DFT results

## ordered Rb0.5KNa0.5Mg3SnO6 (C2/m, No. 12), (001) surface, against: ZnO
band alignment (HSE06, as a correction to r2SCAN+rVV10) results
HSE06 conduction band offset relative to ZnO: 7.79 eV
Ev(ZnO) − Ev at the HSE06 level: -5.30 eV
minimum band offset relative to ZnO (HSE06): -5.30 eV

## Mg1 Si1 Sr1 (P4/nmm, No. 129)
r²SCAN results
average volume per atom: 25.8 Å3/atom

## Zr5Al13Ge2 (C2/m)
r²SCAN results
E_form: -0.51 eV per atom

## Ge1 Mo1 Sb1 (P4/nmm, No. 129)
GGA-PBEsol results
E_form: -0.04 eV per atom

## Hf4TlC3Bi (P21/m)
GGA-PBEsol results
average volume per atom: 16.6 Å3/atom

## As2 Eu4 O1 (I4/mmm, No. 139)
r2SCAN+rVV10 results
average volume per atom: 25.1 Å3/atom
expt.: volume 26.57 Å³/atom (diffraction)

## Mg2 Mn3 O8 (P4_332, No. 212)
HSE results
E_form: -2.02 eV per atom

## O5 Ru1 Sr1 (P-1, No. 2)
r2SCAN+U results
average volume per atom: 14.6 Å3/atom